Computed values

DFT (LDA) gives trigonal Nb1 S4 Sn1 in P3m1, No. 156 a calculated energy band gap of 0.00 eV. DFT (LDA) gives wurtzite HgTe in P63mc (+0.75% biaxial strain in the (11-20) plane) (remark: without LO-TO splitting) a highest Γ-point phonon frequency of 140 1/cm. In the lab, HgTe (zinc blende, F-43m) shows a highest zone-centre phonon of 116 cm⁻¹ (film, 1.5 K, resonant Raman scattering). DFT (PBE) predicts that 14H-silicon carbide (+1.5% (10-10) biaxial strain) has a c-axis length of 35.96 Å, a mass per unit volume of 3.093 g cm⁻³, a ⟨d_NN⟩ of 1.900 Å, a shortest C–X distance (X in the first shell) of 1.899 Å, a longest C bond length in the first coordination shell of 1.928 Å and a strain component in the direction normal to (10-10) of -0.459 %. Measurements on unstrained SiC (P3m1) find a = 3.08, c = 35.277 Å (diffraction). Measurements on unstrained SiC (phase not stated) find a density of 3200 kg/m³ (filament). PET-OMAD-S (machine-learned potential) predicts that a sheet of SnSb2S2Te2 (+0.5% biaxial strain in its plane) has a minimum optical phonon frequency ω_min at the Γ point (imaginary modes negative) of 25.73 1/cm. DFT (PBE) predicts that face-centered cubic nickel has an atomic volume of 10.9 Å³/atom. As measured, it has a volume of 10.94 Å³/atom (diffraction). LAK gives monoclinic Hf1 Si4 Ti3 in P21/m, No. 11 (uniaxial strain ∥ [100]: -2.25%) a density of states within about 0.4 eV of the Fermi energy of 0.332 states/eV per atom. HSE06@PBE gives NbCl4 in C2/m (at 0.5 GPa) a calculated smallest valence-to-conduction band gap at the same k-point of 1.935 eV. PET-OMAD-S (machine-learned potential) predicts that TiCoCuAl in P4mm (-0.5% uniaxial strain along [100]) has an atomic volume of 12.6 Å³/atom. DFT (PBEsol) predicts that α-nickel(II) sulfide in P63/mmc, No. 194 (+1% (0001) biaxial strain) has an atomic volume of 12.9 Å³/atom. In experiments on unstrained NiS (P63/mmc), the volume is 13.60 Å³/atom (diffraction). SevenNet-l3i5 (machine-learned potential) predicts that trigonal Cd1 Mg1 Te2 in P3m1, No. 156 (at 8 gigapascals) has an atomic volume of 30.3 Å³/atom. DFT (PBE) gives RbLi4La in P6/mmm (-3% uniaxial strain along [0001]) a calculated energy band gap of 0.00 eV. DFT (PBEsol) gives MnFeCo3Ni3 in R-3m (+1.6% biaxial strain in the (0001) plane) (remark: doubtful) an E(ε) − E(0) of 7.391 meV/atom. DFT (PBEsol) predicts that monoclinic Al5 Ga3 N8 in Pm, No. 6 has a unit-cell parameter a of 5.431 Å, a cell length b of 3.139 Å, a c-axis length of 10.14 Å, a mass per unit volume of 4.381 g cm⁻³, a ⟨d_NN⟩ of 1.901 Å and a β (conventional cell) of 90.02 deg. DFT (LDA) predicts that CuGaBr4 in C2/m (+0.5% uniaxial strain along [010]) has an E(ε) − E(0) of 0.108 meV/atom and a σ (uniaxial, tension positive) of 0.301 GPa. PBE+D3 predicts that tetragonal Ag1 In1 in P4mm, No. 99 (Cmm2 starting geometry) has a calculated energy band gap of 0.00 eV. DFT (PBEsol) predicts that rhombohedral Ag1 Au3 Be3 Mn1 in R3, No. 146 has a density of states within about 0.4 eV of the Fermi energy of 0.297 states/eV per atom and a highest spin moment of any atom of 3.698 μ_B. DFT (PBEsol) predicts that BaSrTi2O6 in Pmm2 has a unit-cell parameter a of 3.933 Å, a cell length b of 7.860 Å, a c-axis length of 3.981 Å, a mass per unit volume of 5.623 g cm⁻³, a ⟨d_NN⟩ of 2.078 Å and a shortest Ba–X distance (X in the first shell) of 2.765 Å. PBE+D3(BJ) gives orthorhombic Ge1 Mg3 O4 in Cmmm, No. 65 (remark: without LO-TO splitting) a highest Γ-point phonon frequency of 548 1/cm. DFT (PBE) predicts that trigonal Al3 Ir2 Ti1 in P-3m1, No. 164 has a ΔH_f of -0.46 eV per atom. WC gives trigonal Ge1 O8 Si3 in P3m1, No. 156 a calculated smallest valence-to-conduction band gap at the same k-point of 4.808 eV. SevenNet-0 (machine-learned potential) gives Sc3MnBC3 in Cm a G_H of 61.85 GPa and an E_Hill of 159.8 GPa. RPBE predicts that Cr3MnSe4 in P2/m (+3.6% uniaxial strain along [100], other dimensions held) has a net magnetization of 0.10 Bohr magnetons per atom. DFT (PBE) gives rhombohedral Br3 Cl3 K2 Re1 in R3m, No. 160 a highest spin moment of any atom of 2.346 μ_B. PBE0@PBE gives monoclinic Ge1 N4 Si1 Zr1 in Cm, No. 8 (remark: doubtful: the step to a band edge, which was taken from another method's bands, may not hold here) a calculated smallest valence-to-conduction band gap at the same k-point of 2.143 eV.